[SOGGA11] NbNi2Si2 in P4/mbm: volume = 13 Å³/atom
[optB88-vdW] 4H hexagonal silver, -2% isotropic strain within the (0001) plane: volume = 17 Å³/atom; vs expt.: unstrained Ag (P63/mmc): volume 18.04 Å³/atom (diffraction)
[TM] Pt5Au in P4/mmm, under 5 GPa: volume = 15 Å³/atom
[PET-OMat-S (machine-learned potential)] TiIr2Al in I4/mmm: volume = 14 Å³/atom
[r2SCAN-L] Ti3MoW2Ge2Si in Amm2: volume = 16 Å³/atom
[PET-OMat-S (machine-learned potential)] Cd4MgZnSe5Te in Cm: volume = 29 Å³/atom
[PBEsol] Sn3Si5Ge8 in R3m: volume = 24 Å³/atom
[PET-OMat-S (machine-learned potential)] ZrTiPd2Si2 in P-4m2: volume = 18 Å³/atom
[SG4] In4SbAs5 in Imm2: volume = 29 Å³/atom
[PET-MAD-S 1.6 (machine-learned potential)] FeRu3Ga12 in Amm2, +2.4% isotropic strain within the (001) plane: volume = 18 Å³/atom
[HSE06] Nb3Ge5As in C2: volume = 16 Å³/atom
[r2SCAN] strontium disulfide (SrS2) in Immm: volume = 27 Å³/atom